Q: What does hybrid DFT (HSE06) give for tetragonal Na₂LiPSe₄ in I4̄, tetragonal?
A: The theoretical least direct gap is 2.30 eV and the theoretical band gap with spin-orbit coupling is 2.24 eV.

Task: estimate the hybrid DFT (HSE06) result for SrAl2(PO4)2F2 in P212121.
Answer: theoretical least direct gap 7.52 eV and theoretical band gap with spin-orbit coupling 7.49 eV

Q: What does r2SCAN+U give for trigonal KTlUI₆ in P3̄1c, trigonal?
A: The theoretical least direct gap is 1.26 eV and the theoretical band gap with spin-orbit coupling is 1.17 eV.

Task: estimate the hybrid DFT (HSE06) result for monoclinic IrSi₃P₃ in P2₁, monoclinic.
Answer: theoretical least direct gap 2.26 eV, theoretical band gap with spin-orbit coupling 1.98 eV and theoretical least direct gap with spin-orbit coupling 2.20 eV
In experiments on IrSi3P3 (Cm), the smallest direct gap is 1.8 eV (powder, diffuse reflectance).